Benchmark for CrSi2 (P6422)

Band gap
- calculated, MS-PBEl: 0.71 eV
- calculated, HSEsol: 1.36 eV
- calculated, r²SCAN: 0.57 eV
- calculated, PW91: 0.35 eV
- calculated, DFT-LDA: 0.31 eV
- calculated, GGA-PBEsol: 0.34 eV
- calculated, r2SCAN+rVV10: 0.58 eV
- calculated, rSCAN: 0.55 eV
- calculated, GW (G0W0@PBE): 0.46 eV
- calculated, LDA (VWN): 0.29 eV
- calculated, revTPSS: 0.45 eV
- calculated, PBEsol+SOC: 0.33 eV
- calculated, HSE: 1.40 eV
- calculated, GGA-PBE: 0.35 eV
- lab: 0.35 eV (C40 hexagonal, indirect)
- lab: 0.3 eV (approximate)

C44
- calculated, r²SCAN: 170.6 GPa
- calculated, PET-OMat-S (machine-learned potential): 134.7 GPa
- calculated, GGA-PBEsol: 160.2 GPa
- calculated, r2SCAN+rVV10: 171.9 GPa
- calculated, PW91: 143.8 GPa
- calculated, GGA-PBE: 152.1 GPa
- calculated, PET-OMAD-S (machine-learned potential): 128.9 GPa
- calculated, MACE-MPA-0 (machine-learned potential): 144.7 GPa
- lab: 149.1 GPa (single crystal)